TiHfPbSrO6 (space group No. 25), -1.2% [100] uniaxial strain
functional: DFT (PBE)
remark: doubtful
electron band mass: 0.80 mₑ

MgGeO3 (space group No. 99)
functional: hybrid DFT (HSE06)
computed band-gap energy: 3.12 eV
lab value: MgGeO3 (Pbca): optical gap = 5.68 eV (polycrystal, 295 K, diffuse reflectance)

RuCa2O4 (space group No. 64), biaxial ε_∥ = -2%, (001) plane
functional: DFT (r2SCAN)
volume: 12.3 A^3/atom
lab value: unstrained RuCa2O4 (Pbca): volume = 12.69 Å³/atom (diffraction)

NaEu2AlP3 (space group C2/m)
functional: PBE+U
formation enthalpy: -0.92 eV atom⁻¹

Al3InSc2N6 (space group No. 8), biaxial ε_∥ = -3%, (001) plane
functional: DFT (r2SCAN)
electron band mass: 0.58 mₑ

MoNiPb2O6 (space group No. 87)
functional: PBE+U
highest spin moment of any atom: 1.800 μ_B

AuCdSb (space group No. 129), pressurized to 3 GPa
functional: DFT (LDA)
length of lattice vector a: 4.985 Å
cell parameter along the c axis: 5.536 Å
crystallographic density D_x: 10.40 g/cm^3
mean nearest-neighbor separation: 2.769 Å
shortest center-to-vertex distance in the Sb coordination polyhedron: 2.770 Å
longest center-to-vertex distance in the Sb coordination polyhedron: 2.941 Å

Ga6AlSb7 (space group Imm2), -0.5% biaxial strain in the (001) plane
functional: DFT (r2SCAN)
length of lattice vector a: 4.326 Å
b-axis length: 30.25 Å
cell parameter along the c axis: 6.161 Å
crystallographic density D_x: 5.346 g/cm^3
mean nearest-neighbor separation: 2.652 Å
shortest center-to-vertex distance in the Sb coordination polyhedron: 2.650 Å

PbMn (space group No. 198)
functional: DFT (PBEsol)
spin polarization near E_F: -47.43 %
highest spin moment of any atom: 3.220 μ_B

AlLuO3 (space group No. 148), in the unit cell of ScAlO3
functional: DFT (LDA)
mean nearest-neighbor separation: 1.886 Å
Lu-site bond length averaged over the 6 nearest neighbours: 2.159 Å

Ga2InSb3 (space group No. 44)
functional: rev-vdW-DF2
remark: without LO-TO splitting
ω_max(Γ): 201 cm^-1

HfW2Ti5C8 (space group C2/m), +2.25% shear strain between [010] and [001]
functional: DFT (r2SCAN)
DOS within ~0.4 eV of E_F: 0.247 states/eV per atom
E_strained − E_unstrained: 3.637 meV per atom
shearing stress: 4.932 GPa

Al (space group Im-3m)
functional: DFT (PBE)
remark: doubtful
mean Fermi velocity ⟨v_F⟩: 15.89 10⁵ m/s

HoPtBi (space group F-43m)
functional: DFT (PBEsol)
remark: not the ground state
volume: 24.7 A^3/atom

RuNi3GeSi3 (space group R3)
functional: DFT (PBEsol)
remark: without LO-TO splitting
ω_max(Γ): 390 cm^-1

Sc2CdSi2O8 (space group No. 165)
functional: MACE-MPA-0 (machine-learned potential)
compression modulus: 84 GPa

Pd2CoRuSi8 (space group No. 10)
functional: DFT (LDA)
formation enthalpy: -0.42 eV atom⁻¹

ordered Al0.5Ga0.5As (space group No. 46)
functional: DFT (PBE)
ΔE relative to the P-4m2 configuration: -0.440 meV per atom

TiPbO3 (space group No. 160), -2% [0001] uniaxial strain
functional: MACE-MPA-0 (machine-learned potential)
E_strained − E_unstrained: 2.689 meV per atom
uniaxial stress (+ tensile, − compressive): -3.319 GPa

HgCdSTe (space group No. 156), biaxial ε_∥ = -1%, (0001) plane
functional: Stillinger-Weber (force field)
remark: without LO-TO splitting
ω_max(Γ): 333 cm^-1

tetragonal RhTi, biaxial ε_∥ = +1.2%, (001) plane
functional: DFT (PBE)
DOS within ~0.2 eV of E_F: 1.273 states/eV per atom
mean Fermi velocity ⟨v_F⟩: 3.469 10⁵ m/s
average in-plane stress (tensile positive): 1.602 GPa

MnHg (space group No. 123), in the unit cell of PtMn
functional: BLYP
magnetization M: 0.00 μ_B/atom

ZrSi2N4 (space group No. 160)
functional: r2SCAN+rVV10
electron band mass: 0.33 mₑ

Cd3SeTe2 (space group Imm2)
functional: hybrid DFT (HSE06)
computed band-gap energy: 1.44 eV